Simulation summary

γ-FeO2H (Cmc2_1, no. 36) | HSE | largest unsigned sphere-projected magnetic moment among iron sites: 4.02 μB | largest unsigned sphere-projected magnetic moment among oxygen sites: 0.18 μB [measured: FeO2H (Pnma): ordered moment = 3.64 μB (for Fe, 64.8 K, neutron powder diffraction)]
AgSrGe2O6 (C2/c, no. 15) | HSE | largest unsigned sphere-projected magnetic moment among silver sites: 0.47 μB | largest unsigned sphere-projected magnetic moment among oxygen sites: 0.12 μB
AuMnTlCl6 (C2, no. 5) | HSE | largest unsigned sphere-projected magnetic moment among manganese sites: 4.39 μB
Cr2Cu2O7 (Fdd2, no. 43) | HSE | largest unsigned sphere-projected magnetic moment among chromium sites: 0.76 μB | largest unsigned sphere-projected magnetic moment among copper sites: 0.72 μB | largest unsigned sphere-projected magnetic moment among oxygen sites: 0.10 μB
Co3FeP4O16 (Pm, no. 6) | HSE | largest unsigned sphere-projected magnetic moment among iron sites: 4.01 μB | largest unsigned sphere-projected magnetic moment among cobalt sites: 3.07 μB | largest unsigned sphere-projected magnetic moment among oxygen sites: 0.14 μB
OsOBr2 (Immm, no. 71) | HSE | largest unsigned sphere-projected magnetic moment among osmium sites: 0.57 μB
Cr2CuBaO8 (P-1, no. 2) | HSE | largest unsigned sphere-projected magnetic moment among copper sites: 0.77 μB
CrSiF6 (P-1, no. 2) | HSE | largest unsigned sphere-projected magnetic moment among chromium sites: 3.20 μB
Fe3O2F2 (Pmma, no. 51) | HSE | largest unsigned sphere-projected magnetic moment among iron sites: 3.46 μB
V3O7 (P2_1, no. 4) | HSE | largest unsigned sphere-projected magnetic moment among vanadium sites: 0.73 μB
MnNaKSi4O10 (P-1, no. 2) | HSE | largest unsigned sphere-projected magnetic moment among manganese sites: 4.17 μB
vivianite-type Ni3(PO4)2·8H2O | HSE | largest unsigned sphere-projected magnetic moment among nickel sites: 1.74 μB
Cu2Se3O6 (P-1) | HSE | largest unsigned sphere-projected magnetic moment among copper sites: 0.70 μB | largest unsigned sphere-projected magnetic moment among oxygen sites: 0.16 μB
C12H12Cl4Cu2N6 (C2/c, no. 15) | HSE | largest unsigned sphere-projected magnetic moment among copper sites: 0.68 μB
K2FePuO6 (Fm-3m) | HSE | largest unsigned sphere-projected magnetic moment among iron sites: 3.98 μB | largest unsigned sphere-projected magnetic moment among plutonium sites: 1.66 μB
V2SnTl3F9 (P-3m1, no. 164) | HSE | largest unsigned sphere-projected magnetic moment among vanadium sites: 2.25 μB
V4O7F5 (P1, no. 1) | HSE | largest unsigned sphere-projected magnetic moment among vanadium sites: 0.71 μB
MoNbSnO6 (P4_2nm, no. 102) | HSE | largest unsigned sphere-projected magnetic moment among molybdenum sites: 1.71 μB
ZrFeBr6 (C2/c, no. 15) | HSE | largest unsigned sphere-projected magnetic moment among iron sites: 3.64 μB
K3Ca2UO6 (C2/m) | HSE | largest unsigned sphere-projected magnetic moment among uranium sites: 0.89 μB
NaLiCoBr4 (I-4) | HSE | largest unsigned sphere-projected magnetic moment among cobalt sites: 2.63 μB
Na2CeAu2Se4 (C2/m) | HSE | largest unsigned sphere-projected magnetic moment among cerium sites: 0.86 μB
MgFe4P12O36 (P1) | HSE | largest unsigned sphere-projected magnetic moment among iron sites: 4.14 μB
TaYb3O6 (C2/m, no. 12) | HSE | largest unsigned sphere-projected magnetic moment among ytterbium sites: 0.97 μB
CoGe3 (I41/acd) | HSE | largest unsigned sphere-projected magnetic moment among cobalt sites: 1.31 μB
IrMgLa2O6 (R-3, no. 148) | HSE | largest unsigned sphere-projected magnetic moment among iridium sites: 0.51 μB [measured: IrMgLa2O6 (P21/c): ordered moment = 0.6 μB (for Ir, new refinement of earlier neutron powder data)]
Cd2NaFr3F9 (P-3m1, no. 164) | HSE | largest unsigned sphere-projected magnetic moment among fluorine sites: 0.12 μB | largest unsigned sphere-projected magnetic moment among cadmium sites: 0.10 μB
Mn2NbP12 (C2/c, no. 15) | HSE | largest unsigned sphere-projected magnetic moment among manganese sites: 0.80 μB | largest unsigned sphere-projected magnetic moment among niobium sites: 0.51 μB
SnCrO4 (P2_1/c, no. 14) | HSE | largest unsigned sphere-projected magnetic moment among chromium sites: 1.78 μB
Ni2Tl2TeO6 (C2/m, no. 12) | HSE | largest unsigned sphere-projected magnetic moment among nickel sites: 1.71 μB
CaCuAsO5H (P2_12_12_1, no. 19) | HSE | largest unsigned sphere-projected magnetic moment among copper sites: 0.76 μB
La5CaN6 (C2/m, no. 12) | HSE | largest unsigned sphere-projected magnetic moment among nitrogen sites: 0.23 μB